Calculated properties

According to SevenNet-0 (machine-learned potential), a neutral vacant nickel site (site 1 of 2) in CoNi3Si8 [No. 65] (24 atoms per supercell, pure elements as reference) has a defect formation energy of 2.04 eV.
At the DFT (PBE) level, a neutral vacant carbon site (site 2 of 2) in CSi2 [No. 156] (24-atom supercell, Si-rich conditions) shows a defect formation energy of 3.30 eV.
At the DFT (PBEsol) level, a neutral vacant oxygen site in a sheet of NbO2 (biaxial ε∥ = +1%, cell size 36 atoms, Nb-rich chemical potentials) (remark: doubtful: it includes the strain energy of another functional's geometry) shows a defect formation energy of -0.46 eV.
According to r2SCAN meta-GGA, TaGe2 [P6222] has a density of states within about 0.2 eV of the Fermi level of 0.358 states/eV per atom.
According to DFT (PBEsol), In3AlGa2Zn3O12 [No. 8] has a mean distance from Ga to its 5 nearest neighbours of 1.941 Å and a mean distance from Al to its 5 nearest neighbours of 1.871 Å.
At the HSE06 hybrid DFT level, a free-standing 2D crystal of Hf4PtS8Se2 shows an electron affinity of 4.77 eV.
At the HSE06@PBE level, the (110) surface of Li2O [Fm-3m] (4.9 Å film) shows an electron affinity of 1.57 eV.
At the DFT (PBE) level, V2NbBC2 [P3m1] shows a computed band gap of 0.00 eV.
According to PBE+D3, the PbSiC2(11-20) surface [No. 160] (thickness t = 6.8 Å) has an electron affinity of 3.52 eV.
At the DFT (PBEsol) level, Co substituting for Cr in spinel CdCr2S4 [Fd-3m] (25% Co) shows a lattice constant a of 10.05 Å, a mean distance from the doped site to its 6 nearest neighbours of 2.280 Å and a change in volume per atom of -3.106 %.
According to DFT (PBEsol), a free-standing 2D crystal of rhombohedral WS2 (layer count 1) has a computed band gap of 1.92 eV. Experimentally, WS2 (R3m) has an optical gap of 2.02 eV (film, 1 layer, photoluminescence band centre).
At the DFT (PBEsol) level, mercury replacing boron in cubic BP (1 of 27 replaced) shows a substitution energy of 5.37 eV.
At the r2SCAN meta-GGA level, a free-standing 2D crystal of WMoO6 [No. 38] (2 monolayers) (remark: doubtful) shows a work function of 8.03 eV.
At the DFT (PBEsol) level, the Co2NiGe(110) surface [No. 225] (thickness t = 7.9 Å) shows a mean distance to the nearest neighbour of 2.399 Å, a distance between the film's outermost nuclei of 6.237 Å and a shortest distance between two atoms of 2.370 Å.
At the DFT (PBEsol) level, neutral interstitial oxygen in quartz-type GeO2 (27-atom supercell, O-rich conditions) shows a defect formation energy of 1.77 eV.
According to HSEsol, a free-standing 2D crystal of Bi2Sb2Se3Te3 (remark: doubtful) has an electron affinity of 4.79 eV.
At the DFT (PBEsol) level, the Sn3SeTe2(10-10) surface [No. 164] (thickness t = 3.8 Å) shows a surface energy of 0.55 J/m².
According to DFT (PBEsol), the NiPt(11-20) surface [No. 166] (thickness t = 8.0 Å) has a density of states within about 0.2 eV of the Fermi level of 1.651 states/eV per atom, a spin polarisation near the Fermi level of -58.49 % and a largest spin moment on one atom of 0.923 μB.
According to PET-OMAD-S (machine-learned potential), InGaAlSb3 [Imm2] has a volume of 30.7 Å³ per atom.
At the DFT (PBEsol) level, In substituting for Si in TiSiC2 [R3m] (1 in 7) (remark: doubtful) shows a net spin moment of the cell of 0.387 μB and a largest spin moment on one atom of 0.025 μB.
According to PBE+rVV10L, the alpha-PbF2(010) surface [No. 62] (thickness t = 7.7 Å) has a computed smallest direct gap of 4.348 eV. Measurements on bulk PbF2 (CaF2 type, Fm-3m) find a band gap of 5.0 eV (approximate).
According to DFT (PBEsol), the In2Al2BAs5(010) surface [No. 8] (thickness t = 7.9 Å) has an ionization potential of 5.17 eV.
At the rev-vdW-DF2 level, a neutral vacant tellurium site (next to 3 Ge and 3 Sb) in GeBiSbTe4 [No. 160] (28 atoms per supercell, pure elements as reference) shows a defect formation energy of 1.74 eV.
According to vdW-DF-C09, the BaMn2P2(101) surface [No. 139] (thickness t = 10.8 Å) has a computed band gap of 0.00 eV.
At the DFT-LDA level, a neutral Mg vacancy (4-fold site) in Mg2AsI [R3m] (28-atom cell) (remark: doubtful: the moment doesn't fit the electron count, so bands are partly filled on this k-mesh) shows a net spin moment of the cell of 1 μB and a largest spin moment on one atom of 0.755 μB.
According to PBE+D3, a neutral Ca vacancy in CaLaAlO4 [I4mm] (35-atom cell, from the pure elements) (remark: doubtful: it includes the strain energy of another functional's geometry) has a defect formation energy of 8.48 eV.
According to DFT-LDA, NbMoReS6 [Cm] (remark: doubtful: it includes the strain energy of another functional's geometry) has an energy of formation of -1.05 eV per atom.
According to r2SCAN+SOC, a (11-20) slab of NbN (thickness ≈ 8 Å, Zr substituted for the outermost Nb) has a work function of 3.75 eV.
At the rev-vdW-DF2 level, HfVSe4 [No. 12] shows a volume of 22.4 Å³ per atom.
At the rSCAN level, the (10-11) surface of trigonal Te [P3121] (9.5 Å film) (remark: doubtful: the gap is so narrow that the bands may be crossed or inverted) shows a computed smallest direct gap of 0.171 eV. Measurements on bulk Te (P3221) find a band gap of 0.33 eV.
According to DFT (PBEsol), Zn3Cd2S4Te [Imm2] has a volume of 22.9 Å³ per atom.
At the r2SCAN meta-GGA level, gallium replacing silicon (14-fold site) in TiTaSi4 [No. 22] (1 of 24 replaced) shows a lattice constant a of 4.808 Å, a lattice constant b of 8.296 Å, a lattice constant c of 8.589 Å, a mean distance from the doped site to its 14 nearest neighbours of 2.845 Å and a change in volume per atom of 0.518 %.